Computed values

| Crystal | Symmetry | Case | Theory | Remark | Highest-frequency Γ mode without LO–TO splitting [cm-1] | experiment |
|---|---|---|---|---|---|---|
| AgIn2AsS2 | I-4m2, #119 | external pressure of 4 GPa | SevenNet-0 (machine-learned potential) | without LO-TO splitting | 290 | - |
| Pd2Ni | I4/mmm, #139 | +1% strain applied along the [001] axis | EAM (force field) | without LO-TO splitting | 225 | - |
| AgAuS | P2_1/m, #11 | (100) in-plane biaxial strain of +2%, no out-of-plane cell relaxation | r²SCAN+D3(BJ) | without LO-TO splitting | 315 | - |
| ZrAg2In4 | P4/mmm, #123 | - | DFT-PBEsol | without LO-TO splitting | 192 | - |
| LaZrN2 | R-3m | - | DFT-PBEsol | without LO-TO splitting | 535 | - |
| CaAg2 | Imma, #74 | +1.5% equibiaxial strain in (010) | MACE-MPA-0 (machine-learned potential) | without LO-TO splitting | 170 | - |
| Rb3NaAuICl2 | Pm | +1.5% shear strain between [100] and [010] | DFT-r2SCAN | without LO-TO splitting | 151 | - |
| SrLaNaSSe2 | Cmcm, #63 | at the lattice parameters of SrLaAgSSe2 | DFT-HSE06 | without LO-TO splitting | 309 | - |
| Ir2PtNi | I-4m2, #119 | +0.75% equibiaxial strain in (001) | PET-OMat-S (machine-learned potential) | without LO-TO splitting | 217 | - |
| ZnNiH3 | Pm-3m, #221 | - | PET-OMat-S (machine-learned potential) | without LO-TO splitting | 1305 | - |
| Sr2PbO4-type Cd2SnO4 | - | - | DFT-r2SCAN | without LO-TO splitting | 611 | - |
| Mg2ScSn | P4/mmm, #123 | - | BEEF-vdW | without LO-TO splitting | 264 | - |
| InVO4 | I4_1/a, #88 | - | CAM-B3LYP | without LO-TO splitting | 882 | InVO4 (Cmcm): highest zone-centre phonon = 918 cm⁻¹ (Raman) |
| GdPt5Al2 | I4/mmm, #139 | - | DFT-HSE06 | without LO-TO splitting | 350 | - |
| CsH2P | Cm, #8 | - | DFT (LDA) | without LO-TO splitting | 2239 | - |
| ordered Cd0.75Hg0.25S0.5Te0.5 | P3m1, #156 | - | DFT-PBEsol | without LO-TO splitting | 273 | - |
| ordered Hg0.4Zn0.6S0.4Te0.6 | R3m, #160 | +1.5% shear deformation between [1-100] and [11-20] | DFT-PBEsol | without LO-TO splitting | 308 | - |
| MgSnAsSb | R3m | - | DFT-r2SCAN | without LO-TO splitting | 303 | - |
| H5NCl2 | Imm2, #44 | - | vdW-DF3-opt1 | without LO-TO splitting | 3181 | - |
| ZrSe2Cl2 | P-1 | - | PET-OMAD-S+D3(BJ) (machine-learned potential) | without LO-TO splitting | 322 | - |
| SrRuO3 | I4/mcm | - | DFT-PBEsol | without LO-TO splitting | 670 | - |
| CdSb-type ZnAs | - | external pressure of 16 GPa | DFT-PBEsol | without LO-TO splitting | 313 | - |
| ordered Mg0.5Cd0.5S | P4/mmm, #123 | at the lattice parameters of MgCdSe2 | HSEsol | without LO-TO splitting | 221 | - |
| eta-AuSn4 | Ccce, #68 | +1.6% strain applied along the [100] axis | DFT-PBEsol | without LO-TO splitting | 139 | - |
| AlP | P4_2/mnm, #136 | +1.5% equibiaxial strain in (100) | r²SCAN+D3(BJ)-ATM | without LO-TO splitting | 461 | - |
| ordered CaCuSi0.5Ge0.5 | P-6m2, #187 | - | DFT-PBEsol | without LO-TO splitting | 310 | - |
| LaZrBiO6 | P312, #149 | - | DFT-HSE06 | without LO-TO splitting | 637 | - |
| CsNS3 | R3m | - | PET-MAD-S 1.6 (machine-learned potential) | without LO-TO splitting | 844 | - |
| NiAl5 | C2/m, #12 | - | DFT-r2SCAN | without LO-TO splitting | 406 | - |
| MgPb3S3Se | R3m, #160 | - | DFT-r2SCAN | without LO-TO splitting | 274 | - |
| CdI2-type VI2 | P-3m1, #164 | +1.5% strain applied along the [1-100] axis | DFT (LDA) | without LO-TO splitting | 207 | - |
| Cd3Zn3S2Te4 | Cm | +1.5% biaxial strain in the (001) plane, other dimensions held | PET-OMAD-S (machine-learned potential) | without LO-TO splitting | 265 | - |